Formula  Space group  System  Functional  Remark  Result  experimental value
Mo2SSe2Te  P3m1  -  rev-vdW-DF2  -  electronic DOS in a window of about ±0.2 eV centered on the Fermi energy 0.428 states/eV per atom  -
Cu3VS3Se  R3m  -  GGA-PBEsol  -  frequency of the lowest Γ-point optical mode (negative values denote imaginary frequencies) 88.20 cm^-1; average ε∞ 7.915; orientationally averaged refractive index in the long-wavelength limit 2.813  -
Mg2SeSiTe3  Cm  -  r²SCAN  -  CBM effective mass 0.66 m_0  -
NiPtSb2  P-3m1  -  SevenNet-0 (machine-learned potential)  -  average volume per atom 20 Å^3/atom  -
LaAuCdGe2  I-4m2  -  GGA-PBEsol  -  electronic DOS in a window of about ±0.2 eV centered on the Fermi energy 0.501 states/eV per atom; elastic stiffness constant C11 135.8 GPa; elastic stiffness constant C12 49.64 GPa; elastic stiffness constant C13 76.07 GPa; elastic stiffness constant C33 110.6 GPa; elastic stiffness constant C44 -2.77 GPa  -
Ga2LaSc  P4/mmm  uniaxially strained by +1% along [001], zero transverse strain  LDA  -  electronic DOS in a window of about ±0.2 eV centered on the Fermi energy 0.597 states/eV per atom; Fermi velocity averaged over the Fermi surface 3.658 10⁵ m/s; ΔE vs. the undeformed cell 0.786 meV/atom; uniaxial tensile stress (negative in compression) 1.254 GPa  -
AuRhS2  R-3m  -  GGA-PBEsol  -  theoretical density 8.163 g/cm³; mean nearest-neighbour (NN) spacing 2.300 angstrom; lattice parameter a 3.520 angstrom; Rh-site bond length averaged over the 6 nearest neighbours 2.342 angstrom  -
CoMnNiPt  Pmmm  -1.5% biaxial strain parallel to (001)  GGA-PBEsol  -  net magnetic moment μ 1.1 μB per atom  -
AgGe3Sr  Fmm2  -  TM  -  average volume per atom 21 Å^3/atom  -
Sr2CdO3  P-3m1  -  WC  -  calculated band gap Eg 2.1 eV  -
CGa2NTi4  P-3m1  -  PET-MAD-S 1.6 (machine-learned potential)  -  frequency of the lowest Γ-point optical mode (negative values denote imaginary frequencies) 94.56 cm^-1  -
C4Ge3Ti  P3m1  -  PBEsol+DMFT  -  largest screened d-shell local moment in the paramagnetic phase 0.047 μB; largest equal-time local magnetic moment of any d shell 1.455 μB  -
BiGaO3  Cm  -  GGA-PBEsol  -  hole effective mass (harmonic mean over directions) 0.869 m_0  -
Cd3SSe4Zn2  Imm2  -  GGA-PBEsol  doubtful  average ε∞ 7.527; orientationally averaged refractive index in the long-wavelength limit 2.744  -
Br6LiRb2Rh  P-3m1  +1% uniaxial deformation along [11-20]  DD-r2SCANH  -  calculated band gap Eg 4.2 eV  -
H4KPt2Rb3  P-4m2  -2.4% uniaxial deformation along [100]  AM05  -  average volume per atom 26 Å^3/atom  -
AlGaNP  P3m1  -  GGA-PBEsol  -  frequency of the lowest Γ-point optical mode (negative values denote imaginary frequencies) 109.2 cm^-1  -
tantalum tetrafluoride  I4/mmm  -3% biaxial strain parallel to (001)  r2SCAN+D3(BJ)  -  electronic DOS in a window of about ±0.2 eV centered on the Fermi energy 0.510 states/eV per atom; ΔE vs. the undeformed cell 27.40 meV/atom; mean in-plane stress σ∥ (positive = tensile) -11.99 GPa  -
HfRh2Ga  Immm  -  r²SCAN  -  electronic DOS in a window of about ±0.4 eV centered on the Fermi energy 0.274 states/eV per atom  -
MnCu2Al  Fm-3m  on the lattice of MnNi2Al  LDA  -  electronic DOS in a window of about ±0.2 eV centered on the Fermi energy 0.411 states/eV per atom; Fermi velocity averaged over the Fermi surface 6.129 10⁵ m/s; spin polarisation of the electronic states near the Fermi level -14.86 %; maximum local spin moment 2.946 μB  unstrained MnCu2Al (Fm-3m): ordered moment 3.7 μB (for Mn, 77 K, neutron diffraction)
chalcopyrite silver gallium selenide  -  +1.6% uniaxial deformation along [110]  GW (G₀W₀@HSE06)  -  calculated band gap Eg 1.7 eV  unstrained AgGaSe2 (I-42d): band gap 1.83 eV
Ag2AuCuSb2  P-4m2  -  PET-MAD-S 1.6 (machine-learned potential)  -  highest Γ-point phonon frequency of the simulation cell 163.1 cm^-1; mixing enthalpy with respect to P4/nmm AgCuSb and P4/nmm AgAuSb 21.00 meV/atom  -
AgBaPdZn  R3m  -  MACE-MPA-0 (machine-learned potential)  -  incompressibility 40 GPa  -
In5Sn  C2/m  -  r²SCAN  -  incompressibility 40 GPa  -